Simulation summary

RuIrSi4 (#123) ((110)-plane biaxial strain: -1%) was studied in PET-OMat-S (machine-learned potential) (remark: doubtful: it relaxed to a cell whose proportions differ from the given one's by over 8%), where its volume per atom equals 15 Å3/atom.
Within vdW-DF2, CoCu3 (R-3m) (-3% biaxial strain in the (11-20) plane) is found to have an electronic density of states near the Fermi level (within about 0.2 eV) of 0.638 states/eV per atom, a Fermi velocity averaged over the Fermi surface of 4.447 10⁵ m/s, a spin polarization around the Fermi energy of -51.91 %, a highest spin magnetic moment among all atomic sites of 1.658 Bohr magnetons, an E(ε) − E(0) of 14.89 meV atom⁻¹ and an average in-plane normal stress (+ tensile, − compressive) of -6.475 GPa.
Within LDA, BaCo2PAs (#107) is found to have a net magnetic moment μ of 0.0 μB per atom.
Within PBE, Hg4S3Se (#156) is found to have an elastic stiffness coefficient c44 of 12.40 GPa, a Hill-averaged Poisson ratio of 0.360, a longitudinal wave speed c_L in a polycrystal of 3.042 km s⁻¹, an aggregate shear-wave velocity V_S of 1.424 km s⁻¹ and a Θ_D (elastic) of 157.3 K.
PtNi2Si6 (P-3m1) was studied in PW91, where its calculated energy gap equals 0.0 eV.
Within PBEsol, AgGaOS (Pmm2) is found to have a d_max from S to its first coordination shell of 2.497 angstrom.
Within PBE+D4, cubic double perovskite Sr2AlSbO6 (uniaxial [110] strain of +1.5%) is found to have an electron effective mass m* of 0.25 m₀.
In experiments on unstrained Cu2ZnSnSe4 (I-42m), the volume is 22.93 Å³/atom (diffraction). stannite Cu2ZnSnSe4 ((001)-plane biaxial strain: +3%) was studied in PBE, where its volume per atom equals 24 Å3/atom.
RuCoNi2Si8 (#10) was studied in r²SCAN+rVV10, where its calculated energy gap equals 0.0 eV.
Within PET-MAD-S 1.6+D3(BJ) (machine-learned potential), In4Se3S (#156) is found to have an elastic stiffness coefficient c44 of 9.99 GPa.
As measured, unstrained CdTe (F-43m) has a bulk modulus of 43.7 GPa. CdTe (#225) (using the MnTe cell parameters) was studied in LDA, where its K_0 equals 150 GPa.
Experimentally, unstrained WO3 (monoclinic I (γ-WO3), P21/c) has a band gap of 2.79 eV (powder, sheet-like crystals, mainly {002} facets). Within GW (G0W0 from PBE), WO3 (Pm-3m) (-4.5% uniaxial strain along [001], other dimensions held) is found to have a calculated energy gap of 0.9 eV.
Within optB88-vdW, NbWSe2Te2 (#156) is found to have a lowest ω_opt(Γ) (< 0 if imaginary) of 15.83 cm-1.
Zr2MoRu3Si3 (#38) (uniaxial [100] strain of -2%) was studied in PBE, where its electronic density of states near the Fermi level (within about 0.2 eV) equals 0.607 states/eV per atom.
Ga4TeSe3 (#156) ((0001)-plane biaxial strain: -2%) was studied in PET-MAD-S 1.6+D3(BJ) (machine-learned potential) (remark: without LO-TO splitting), where its highest optical phonon frequency at Γ equals 311 cm-1.
Within PBEsol, LiBiHfTiO6 (#216) is found to have a volume per atom of 12 Å3/atom.
Nb2VN3 (#164) (external pressure of 3 GPa) was studied in PBEsol, where its volume per atom equals 10 Å3/atom.
Re3Mn3In2C2 (#115) was studied in WC (remark: not the ground state), where its electronic density of states near the Fermi level (within about 0.2 eV) equals 0.793 states/eV per atom, its spin polarization around the Fermi energy equals -13.82 % and its highest spin magnetic moment among all atomic sites equals 2.188 Bohr magnetons.
Within optB88-vdW, hcp Ag (P63/mmc) (remark: without LO-TO splitting) is found to have a highest optical phonon frequency at Γ of 181 cm-1.
Li3ScAs2Mo2O14 (#2) was studied in PBE, where its volume per atom equals 12 Å3/atom.
In3GaSbAs3 (#160) was studied in PET-OMat-S (machine-learned potential), where its G_H equals 25.91 GPa, its E_VRH equals 65.74 GPa, its elastic stiffness coefficient c11 equals 87.77 GPa, its elastic stiffness coefficient c12 equals 30.72 GPa, its elastic stiffness coefficient c13 equals 23.97 GPa and its elastic stiffness coefficient c33 equals 93.22 GPa.
ZrSi5N8 (#82) (uniaxial [100] strain of +1.6%) was studied in PBE, where its calculated smallest direct gap equals 3.025 eV.
Within PET-OMat-S (machine-learned potential), SbVSe4 (#187) (remark: doubtful: it includes the strain energy of another functional's geometry) is found to have a ΔH_f of -0.2 eV atom⁻¹.
Within LDA, ZrTi3O8 (#21) (uniaxial [001] strain of -3%) (remark: doubtful) is found to have a directionally averaged hole effective mass (harmonic mean) of 2.740 m₀.
Within PBEsol, InBAl2As4 (Pm) (-2.4% uniaxial strain along [100], other dimensions held) (remark: doubtful) is found to have an electron effective mass m* of 0.38 m₀.
SbO (#221) was studied in r²SCAN+rVV10, where its volume per atom equals 16 Å3/atom.
Within MACE-MPA-0 (machine-learned potential), Ba2BiNbO6 (P4/mmm) is found to have an elastic stiffness coefficient c44 of 30.89 GPa, a Hill-averaged Poisson ratio of 0.297, a longitudinal wave speed c_L in a polycrystal of 5.021 km s⁻¹, an aggregate shear-wave velocity V_S of 2.697 km s⁻¹ and a Θ_D (elastic) of 353.1 K.
Within r2SCAN, Cd2STe (#115) is found to have a volume per atom of 30 Å3/atom.
In experiments on TmCd (Pm-3m), a = 3.66 Å. Within LDA, CsCl-type TmCd (Pm-3m) is found to have a ρ of 9.706 g/cm3, a ⟨d_NN⟩ of 3.150 angstrom, an a-axis lattice constant of 3.638 angstrom and a mean bond length between the Cd site and its 8 nearest neighbours of 3.150 angstrom.
CaPbTi2O6 (P4mm) was studied in PBE (remark: without LO-TO splitting), where its highest optical phonon frequency at Γ equals 757 cm-1.
TiYSc2O6 (#155) (external pressure of 10 GPa) was studied in PBE, where its volumetric change equals -6.873 %.
HfMo2TiO8 (#10) (uniaxial [001] strain of +1.5%) was studied in HSE06, where its highest spin magnetic moment among all atomic sites equals 1.075 Bohr magnetons.